Formula & Space group & Case & Functional & Remark & Result & observed \\
\hline
L12 CoPt₃ & - & biaxially strained by +1.5% in the (001) plane & DFT (LDA) & - & net magnetic moment 0.73 μB/atom & unstrained Co0.25Pt0.75 (Pm-3m): saturation moment per atom = 0.7 μB \\
gamma titanium aluminide & - & [001], [110] shear strain component = +3.6% & DFT (r2SCAN) & - & density of states within about 0.2 eV of the Fermi level 0.809 states/eV per atom; mean Fermi velocity 4.039 10⁵ m/s; energy relative to the unstrained cell 8.139 meV/atom; shear stress 4.499 GPa & - \\
Y6AlGaCN & F-43m & - & hybrid DFT (HSE06) & - & density of states within about 0.4 eV of the Fermi level 0.253 states/eV per atom; shear modulus (Hill average) 73.27 GPa; Young's modulus (Hill average) 172.8 GPa; highest zone-centre vibration of the computed cell 493.7 cm⁻¹; energy of mixing from Y6AlGaN2 and Y6AlGaC2 in the Fm-3m structure -13.32 meV/atom; Poisson's ratio (Hill average) 0.179 & - \\
Bi3 Ga1 Hf2 & P4̄m2 & at 3 gigapascals & hybrid DFT (HSE06) & without LO-TO splitting & highest zone-center phonon frequency 183 cm-1 & - \\
Ni2 Si2 Y1 & I4/mmm & biaxially strained by -1% in the (110) plane & r²SCAN+SOC & - & density of states within about 0.2 eV of the Fermi level 0.567 states/eV per atom; energy relative to the unstrained cell 2.304 meV/atom; mean in-plane stress, positive in tension -2.471 GPa & - \\
Ca2 Li1 P1 Se1 & P4/mmm & - & DFT-PBEsol & - & volume 25.5 Å³/atom & - \\
Cu2 Pt1 & Fm3̄m & using the PtAl₂ cell parameters & TM & - & calculated band gap 0.00 eV & - \\
CuBS2 & I-42d & +0.75% biaxial strain in the (100) plane & PET-OMAD-S (machine-learned potential) & - & volume 13.9 Å³/atom & - \\
ordered Ge₀.₅Si₃.₅C & R3m & biaxially strained by -3% in the (0001) plane & OFR2 & - & density of states within about 0.2 eV of the Fermi level 0.136 states/eV per atom; energy relative to the unstrained cell 19.09 meV/atom; mean in-plane stress, positive in tension -6.072 GPa & - \\
Ag1 Cd1 Cu1 Si1 Te4 & I4̄ & biaxially strained by -1% in the (110) plane & DFT-PBEsol & without LO-TO splitting & highest zone-center phonon frequency 346 cm-1 & - \\
Al2 Ga1 In1 N4 & P4̄2m & at 10 gigapascals & DFT (r2SCAN) & - & lowest optical phonon at the zone centre (negative if imaginary) 160.8 cm⁻¹; mean lattice thermal conductivity at 300 K 113.0 W/(m K); lattice thermal conductivity across the c axis at 300 K 122.5 W/(m K); lattice thermal conductivity along the c axis at 300 K 93.91 W/(m K); mean lattice thermal conductivity at 300 K with a single isotope of each element 116.3 W/(m K) & - \\
Ba2PbF6 & Immm & -0.8% biaxial strain in the (010) plane & SevenNet-l3i5+D3(BJ) (machine-learned potential) & - & lowest optical phonon at the zone centre (negative if imaginary) 33.60 cm⁻¹ & - \\
Mo2 Ti1 & Fd3̄m & - & DFT (r2SCAN) & - & volume 16.8 Å³/atom & - \\
nickel tungstate & P2/c & biaxially strained by -1% in the (001) plane & PBEsol0 & not the ground state & calculated band gap 4.07 eV & unstrained NiWO4 (wolframite, P2/c): band gap = 2.97 eV \\
Hf2 O6 Pb1 Sr1 & Imm2 & - & RS-DDH+SOC & - & calculated smallest direct gap 4.777 eV & - \\
strontium peroxide & Cmcm & - & DFT (r2SCAN) & - & calculated smallest direct gap 3.352 eV & - \\